DFT results

## In7GaSe4S4 in P1, Br substituting for Se (site 1 of 4), 1 in 8
HSE06+D3(BJ) results
remark: doubtful
computed widest gap in the density of states around EF: 0.945 eV
total spin magnetic moment of the cell: 0.000 Bohr magnetons
highest spin magnetic moment among all atomic sites: 0.000 Bohr magnetons

## K2PdSe2 in Immm, neutral Se-on-Pd antisite defect (Se_{Pd}), 35-atom supercell
HSE06 results
computed widest gap in the density of states around EF: 1.718 eV
computed ε(lowest unoccupied) − ε(highest occupied): 1.718 eV

## GaB4P4Sb in I-4, neutral P vacancy (V_{P}), 30-atom supercell
PBEsol results
remark: doubtful: the moment doesn't fit the electron count, so bands are partly filled on this k-mesh
computed widest gap in the density of states around EF: 0.451 eV
computed ε(lowest unoccupied) − ε(highest occupied): 0.000 eV

## Ga2Se2Te in I41md
HSE06 results
computed widest gap in the density of states around EF: 2.637 eV
computed ε(lowest unoccupied) − ε(highest occupied): 2.637 eV

## Ruddlesden–Popper Sr3Ti2O7 in I4/mmm
evGW0@r²SCAN results
computed widest gap in the density of states around EF: 3.815 eV
computed ε(lowest unoccupied) − ε(highest occupied): 3.815 eV
expt.: band gap 3.2 eV (layered perovskite)

## ordered CdSe0.5Te0.5 in Cm, neutral Te vacancy (V_{Te}) (site 2 of 2), 32-atom supercell
HSE06 results
computed widest gap in the density of states around EF: 1.387 eV
computed ε(lowest unoccupied) − ε(highest occupied): 1.387 eV

## Ga2AlN3 in P31m, In dopant on a Ga site (In_{Ga}) (site 1 of 2), substituted fraction x = 1/12
HSE06 results
computed widest gap in the density of states around EF: 3.637 eV
computed ε(lowest unoccupied) − ε(highest occupied): 3.637 eV
expt.: Ga2AlN3 (alloy, P63mc): band gap 4.09 eV (film, photoluminescence peak)

## WMo3Se3Te5 in P1
RS-DDH results
computed widest gap in the density of states around EF: 1.012 eV
computed ε(lowest unoccupied) − ε(highest occupied): 1.012 eV